YCo3Ga2 (P6/mmm): theory against experiment

Lattice constant c. Calculations give 3.838 Å with GGA-PBE, 4.006 Å with r²SCAN and 3.777 Å with GGA-PBEsol. Experiment gives 4.056 Å (diffraction).

Volume. Calculations give 14.88 Å³/atom with GGA-PBE and 14.81 Å³/atom with r²SCAN. In the lab it is 15.18 Å³/atom (diffraction).

Lattice constant a. Calculations give 8.978 Å with GGA-PBE, 8.773 Å with r²SCAN and 8.846 Å with GGA-PBEsol. Measurements give 8.819 Å (diffraction).